Q: What does vdW-DF-C09 give for CoPtNi6Si4 (Pm) (+1.6% uniaxial strain along [010], other dimensions held)?
A: The theoretical band-gap energy is 0.0 eV.

Task: estimate the optB86b-vdW result for HfS2 (hafnium disulphide) (P2_1/c).
Answer: theoretical band-gap energy 0.9 eV
As measured, HfS2 (P-3m1) has a band gap of 2.06 eV (an indirect gap, at 20 K, by optical transmittance and thermoreflectance, on a single crystal).

Q: What does r²SCAN+rVV10 give for NiSi (nickel monosilicide) (Pmmn)?
A: The theoretical band-gap energy is 0.0 eV.
As measured, NiSi (Pnma) has a band gap of 0 eV (metallic, no gap).

Q: What does DFT-LDA give for Zr2AlC MAX phase (P6_3/mmc) (+1% uniaxial strain along [0001])?
A: The theoretical band-gap energy is 0.0 eV.

Task: estimate the HSE03 result for BN (Fmm2) (+1.5% biaxial strain in the (010) plane).
Answer: theoretical band-gap energy 4.3 eV
Measurements on unstrained BN (phase not stated) find a band gap of 6.4 eV (300 K, indirect).

Task: estimate the GGA-PBE result for cubic aluminum antimonide (+2.4% biaxial strain in the (111) plane, other dimensions held).
Answer: theoretical band-gap energy 0.8 eV
In experiments on unstrained AlSb (F-43m), the band gap is 1.6 eV.

Task: estimate the HSE06@PBE result for MgZnSn4O10 (Amm2) (+2% biaxial strain in the (001) plane).
Answer: theoretical band-gap energy 3.0 eV

Task: estimate the GGA-PBEsol result for Ge2Sb2Te5 (GST-225) (Cm) (remark: doubtful: the gap is so narrow that the bands may be crossed or inverted).
Answer: theoretical band-gap energy 0.0 eV
In experiments on Ge2Sb2Te5 (hexagonal, P-3m1), the optical gap is 0.5 eV.

Q: What does RPBE give for InGa2As3 (I-4m2) (-0.8% biaxial strain in the (001) plane)?
A: The theoretical band-gap energy is 0.0 eV.

Q: What does GGA-PBEsol give for SnS2 (tin(IV) sulfide) (Fd-3m) (-0.8% uniaxial strain along [111])?
A: The theoretical band-gap energy is 1.0 eV.
In experiments on unstrained SnS2 (CdI2 type, berndtite, P-3m1), the band gap is 2.2 eV.

Q: What does mBJ give for HfGeTi2O8 (P422)?
A: The theoretical band-gap energy is 1.8 eV.

Q: What does RPBE give for hexagonal silver nickelate (P6_3/mmc) (on the lattice of AuNiO2)?
A: The theoretical band-gap energy is 0.0 eV.

Q: What does rev-vdW-DF2 give for CoPt2NiSi4 (Pm) (at 6 GPa)?
A: The theoretical band-gap energy is 0.0 eV.

Task: estimate the r²SCAN+rVV10 result for ordered SnS0.6Se1.4 (P3m1) (-3% biaxial strain in the (0001) plane).
Answer: theoretical band-gap energy 0.7 eV

Q: What does r²SCAN give for ordered TiSi0.5Ge0.5 (Pmmm) (+1.6% uniaxial strain along [100], other dimensions held)?
A: The theoretical band-gap energy is 0.0 eV.

Q: What does optB88-vdW give for a sheet of FeS (+1.5% uniaxial strain in its plane, at right angles to a shortest lattice vector)?
A: The theoretical band-gap energy is 0.0 eV.